crystal & space group & system & functional & remark & result & measured \\
\hline
rutile MgF$_{2}$ & - & - & HSE06 & - & elastic stiffness constant C$_{44}$ 55.35 GPa; ν (Hill average) 0.272; longitudinal sound velocity v$_{l}$ (polycrystalline) 7.414 km s⁻¹; isotropic aggregate V$_{S}$ 4.151 km s⁻¹; Debye temperature from elastic wave velocities 619.1 K & C44 = 56.64 GPa (single crystal, 300 K), Poisson's ratio = 0.27 (polycrystal, hot pressed), longitudinal speed of sound = 7.41 km/s (rutile, polycrystal, 298 K, ultrasonic pulse), transverse speed of sound = 4.14 km/s (rutile, polycrystal), Debye temperature = 535 K (tetragonal, single crystal) \\
Zr4TiC5 & I4/mmm & (001) surface, 11.5 Å film & r2SCAN+SOC & - & near-Fermi-level density of states (DOS, window half-width ≈ 0.2 eV) 0.141 states/eV per atom & - \\
FeSi-type PdAl & - & molybdenum-on-aluminum substitution, on 1 of 16 sublattice sites & r²SCAN & - & near-Fermi-level density of states (DOS, window half-width ≈ 0.4 eV) 0.292 states/eV per atom & - \\
Ag$_{4}$In$_{2}$SbAsSe$_{8}$ & Cm & - & PBEsol+D3 & doubtful: it includes the strain energy of another functional's geometry & enthalpy of mixing ΔH$_{mix}$ from the Aem2 end members Ag$_{2}$InSbSe$_{4}$ and Ag$_{2}$InAsSe$_{4}$ 0.760 meV atom⁻¹ & - \\
ordered Mg$_{0.5}$Cd$_{0.5}$S & P3m1 & neutral magnesium interstitial, cell size N$_{atoms}$ = 32 & r2SCAN0 & - & calculated E$_{gap}$ (HOMO-LUMO) 2.097 eV & - \\
WCu$_{4}$ & Pm & neutral copper on the tungsten site (14-fold site), 30-atom cell, Cu-rich growth conditions & vdW-DF-cx & doubtful: it includes the strain energy of another functional's geometry & ΔE$_{f}$ 0.92 eV & - \\
WIr2Al & P4/mmm & - & r2SCAN+SOC & doubtful: it includes the strain energy of another functional's geometry & enthalpy of formation -0.64 eV atom⁻¹ & - \\
W$_{6}$Mo (100) & C2/m & d$_{slab}$ = 9.0 Å & r²SCAN & - & ⟨d$_{NN}$⟩ 2.603 Å; film thickness t from the outermost nuclear positions 7.410 Å; minimum interatomic distance 2.526 Å & - \\
Ga2Al2AsSb3 & C2 & neutral As vacancy, 32-atom cell & r²SCAN & - & mean radial shift ⟨Δr⟩ of the defect's first neighbours (negative if inward) -0.319 Å; maximum atomic displacement in the host lattice 0.436 Å & - \\
MgInBr$_{3}$ (010) & Pnma & d$_{slab}$ = 7.8 Å & r²SCAN & - & γ$_{surf}$ 0.18 J m⁻² & - \\
TiAu2Cu & P4/mmm & (110) surface, 8.4 Å film & PBEsol+DMFT & - & calculated band-gap energy 0.00 eV & - \\
Cu$_{2}$CoCrO$_{4}$ & C2/m & - & r2SCAN+rVV10 & - & largest local spin magnetic moment μ$_{spin}$ 2.498 μB & - \\
Ta$_{2}$NbVO$_{10}$ & Amm2 & neutral oxygen monovacancy (site 4 of 6), cell size N$_{atoms}$ = 28 & GGA-PBEsol & - & total spin moment m$_{s}$ of the cell 2 μB; largest local spin magnetic moment μ$_{spin}$ 0.650 μB & - \\
BaSrZrMnO$_{6}$ & F$\bar{4}$3m & - & MACE-MPA-0 (machine-learned potential) & not the ground state & Hill shear modulus 81.38 GPa; VRH Young's modulus 204.7 GPa; ω$_{max}$(Γ) of the simulation cell 681.6 cm-1; enthalpy of mixing ΔH$_{mix}$ from the Fm$\bar{3}$m end members Sr$_{2}$ZrMnO$_{6}$ and Ba$_{2}$ZrMnO$_{6}$ 5.797 meV atom⁻¹; ν (Hill average) 0.258; longitudinal sound velocity v$_{l}$ (polycrystalline) 6.551 km s⁻¹ & - \\
Mg$_{3}$S$_{2}$Se (010) & Immm & d$_{slab}$ = 10.6 Å & TASK & - & electron affinity χ 0.77 eV & - \\
ordered TiIn$_{0.5}$Ga$_{0.5}$ (110) & P4/mmm & d$_{slab}$ = 8.1 Å & LDA & doubtful: it includes the strain energy of another functional's geometry & γ$_{surf}$ 1.67 J m⁻² & - \\